First-principles data

[DFT (r2SCAN)] Ba8 O9 [I4/mmm, #139]: binding energy of a hydrogen-like donor = 2.3 meV, orbital radius of a hydrogen-like donor = 33.8 Å, static permittivity that screens a point charge = 94.0
[DFT (r2SCAN)] Ca3 O6 Te1 [R-3, #148]: mean surface energy of the equilibrium shape = 1.17 J/m², share of the equilibrium shape on its main form of face = 32 %, flatness of the equilibrium shape = 1.02, elongation of the equilibrium shape = 1, sphericity of the equilibrium shape = 0.95, formation energy of a 5 nm particle = -2.490 eV per atom
[DFT (r2SCAN)] K2 O9 Si4 [P-1, #2]: energy of formation = -2.84 eV per atom [lab value: formation enthalpy -4310 kJ/mol (298 K, thermochemical tables)]
[r2SCAN+rVV10] Al7 Na2 P9 Zn2 [R3m, #160]: volume = 19.9 Å³ per atom
[HSE06+D3] Al1 Ga1 O6 Sc2 [P21/c, #14]: net moment = 0.00 μB per atom
[DFT (r2SCAN)] Pt8Pb [I4/mmm], (411) surface: surface energy = 1.38 J/m²
[r2SCAN+rVV10] Cs1 S14 Ta1 W6 [P-6, #174]: net moment = 0.00 μB per atom
[r2SCAN+rVV10] orthorhombic perovskite SrSnO3 [Pnma, #62]: net moment = 0.00 μB per atom
[DFT (r2SCAN)] Ga3 Ir1 Mn1 Rh3 [Fd-3m, #227]: volume = 13.7 Å³ per atom
[r2SCAN, quasi-harmonic to first order] B1 Be2 N4 P1 [I-4, #82]: mean linear thermal expansion at 300 K by r2SCAN = 3.0 10⁻⁶/K, mean linear thermal expansion from 300 to 1000 K by r2SCAN = 5.7 10⁻⁶/K, mean Grüneisen parameter at 300 K by r2SCAN = 0.95, thermal pressure coefficient at 300 K by r2SCAN = 2.41 MPa/K
[DFT (r2SCAN)] Cu2 Ti1 Zn1 [Fm-3m, #225]: bulk modulus = 148 GPa
[DFT (r2SCAN)] MgZnO2 [P2/m]: net moment = 0.00 μB per atom
[r2SCAN+rVV10] Be1 Sb2 Sr2 [Pmmn, #59], (001) face: work function = 3.57 eV
[DFT (r2SCAN)] Hf6 N5 [C2/m, #12]: bulk modulus = 250 GPa
[DFT (r2SCAN)] Hf12N13 [I4/m]: bulk modulus = 265 GPa
[DFT (r2SCAN)] HfMn2Pt3Sb3 [Imm2]: volume = 20.8 Å³ per atom